DFT results

- Sc3Al2GaN6 (C2/m): DFT (PBEsol) volume 10 Å³ per atom
- ordered Ti$_{0.5}$Zr$_{0.5}$O$_{2}$ (P$\bar{4}$m2): SevenNet-0 (machine-learned potential) volume 11 Å³ per atom
- Cd2SeTe (R3m), -3% biaxial strain in the (0001) plane: DFT (PBEsol) volume 30 Å³ per atom
- CoNiScY (Pmc2$_{1}$): SevenNet-0 (machine-learned potential) (remark: doubtful: it relaxed to a cell whose proportions differ from the given one's by over 8%) volume 18 Å³ per atom
- Fe$_{3}$Ni$_{2}$ (Fmmm): DFT (PBEsol) volume 11 Å³ per atom
- GeSi$_{5}$ (Imm2), 8 GPa: PET-OMat-S (machine-learned potential) volume 19 Å³ per atom
- BaLi2SnSe4 (P-421m): PET-OMat-S (machine-learned potential) volume 31 Å³ per atom
- BaO$_{6}$PbTi$_{2}$ (P4/mmm): DFT (PBEsol) volume 12 Å³ per atom
- 1T-hafnium disulphide: MACE-MPA-0+D3(BJ) (machine-learned potential) volume 22 Å³ per atom
- Ta2SSe3 (P3m1): PBE+D3(BJ) volume 20 Å³ per atom
- AlBiO$_{6}$Sr$_{2}$ (Fm$\bar{3}$m): revTPSS volume 13 Å³ per atom
- ordered SrHf$_{0.5}$Ti$_{0.5}$O$_{3}$ (Pmm2): PET-OMat-S (machine-learned potential) volume 13 Å³ per atom
- ordered Na$_{0.5}$Li$_{0.5}$S (P6$_{3}$/mmc), (0001) in-plane biaxial strain of -3%: RPBE volume 20 Å³ per atom
- MoO$_{9}$W$_{2}$ (Cmmm), (010) in-plane biaxial strain of -1%: PET-OMAD-S (machine-learned potential) volume 15 Å³ per atom
- AlAs$_{3}$GaIn (P3m1): PBE+D3(BJ) volume 25 Å³ per atom
- GeIrPtSi (Pmn2$_{1}$): DFT (PBEsol) volume 15 Å³ per atom
- B$_{5}$N$_{8}$Sb$_{3}$ (P3m1): PBE+D3(BJ) volume 12 Å³ per atom
- Ag2GaAlO4 (Pc): PBE+D4 volume 13 Å³ per atom
- GeTiO4 (Cmmm): DFT (PBE) volume 10 Å³ per atom
- ZnHfO3 (R3c): DFT (PBEsol) volume 11 Å³ per atom
- LaYO$_{3}$ (lanthanum yttrium oxide) (C2/m), (001) in-plane biaxial strain of -2%: SevenNet-0 (machine-learned potential) volume 15 Å³ per atom
- PbGeO$_{3}$ (lead metagermanate) (Pm$\bar{3}$m): vdW-DF2 volume 13 Å³ per atom; vs lab value: PbGeO3 (R-3): volume = 17.08 Å³/atom (293 K, diffraction)
- delafossite CuO$_{2}$Rh (R$\bar{3}$m): DFT (PBEsol) volume 12 Å³ per atom; vs lab value: volume = 11.71 Å³/atom (diffraction)
- PdCoOS (R3m), +1% biaxial strain in the (11-20) plane: DFT (PBE) volume 13 Å³ per atom